Computed values

K3NaS2 (No. 129) by HSEsol -> volume per atom 30.0 Å³/atom
AuOCl (R-3) by DFT-r2SCAN -> volume per atom 19.4 Å³/atom [experiment: volume 18.98 Å³/atom (diffraction)]